Ba2Hg(BO3)2 (Aea2) was studied in r2SCAN0 (remark: without LO-TO splitting), where its highest Γ-point phonon frequency equals 1415 1/cm.
Within r²SCAN, monoclinic Ba3Be4Si4B4O21 (P21) (remark: without LO-TO splitting) is found to have a highest Γ-point phonon frequency of 1205 1/cm.
orthorhombic LuBiS3 (Pnma) was studied in r2SCANh (remark: without LO-TO splitting), where its highest Γ-point phonon frequency equals 328 1/cm.
tetragonal Be19CrO20 (P42/mmc) was studied in r2SCAN+U (remark: without LO-TO splitting), where its highest Γ-point phonon frequency equals 1100 1/cm.
Within r2SCANh, Pb2ZrTiO6 (R3m) (remark: without LO-TO splitting) is found to have a highest Γ-point phonon frequency of 817 1/cm.
LiVO3 (Cc) was studied in r²SCAN (remark: without LO-TO splitting), where its highest Γ-point phonon frequency equals 1008 1/cm.
Within PBE0, tetragonal HfO2 (I4/m) (remark: without LO-TO splitting) is found to have a highest Γ-point phonon frequency of 815 1/cm. In experiments on HfO2 (P21/c), the highest zone-centre phonon is 773 cm⁻¹ (Raman scattering).
orthorhombic La2BeO4 (Pnma) was studied in r²SCAN (remark: without LO-TO splitting), where its highest Γ-point phonon frequency equals 1034 1/cm.